When monoclinic Ga2 Se1 Te2 (space group Cc, No. 9) is calculated with r2SCAN+rVV10, the EFG Vzz (Se) is -19.4 ×10²¹ V/m² and the EFG asymmetry (Se) is 0.25.
When 3R-niobium diselenide is calculated with r2SCAN+rVV10, the EFG Vzz (Nb) is -7.84 ×10²¹ V/m², the EFG asymmetry (Nb) is 0.00, the magnitude of the Nb quadrupole coupling constant is 60.6 MHz and the highest NQR transition frequency for Nb is 10.1 MHz. In experiments on NbSe2 (P63/mmc), the quadrupole coupling is 62 MHz (for Nb, roughly, for ⁹³Nb, above the charge-density-wave transition, by nuclear magnetic resonance).
We ran r2SCAN on tetragonal Au3 Bi1 Mg2 (space group P4/mmm, No. 123) and found that its EFG Vzz (Mg) is 0.39 ×10²¹ V/m², its EFG asymmetry (Mg) is 0.00, its magnitude of the Mg quadrupole coupling constant is 1.88 MHz, its highest NQR transition frequency for Mg is 0.565 MHz, its EFG Vzz (Bi) is 11.1 ×10²¹ V/m² and its EFG asymmetry (Bi) is 0.00.
We ran r2SCAN on Mg3IrAg2In3 (space group P-62m) and found that its EFG Vzz (In) is 8.36 ×10²¹ V/m², its EFG asymmetry (In) is 0.90, its magnitude of the In quadrupole coupling constant is 156 MHz and its highest NQR transition frequency for In is 24.2 MHz.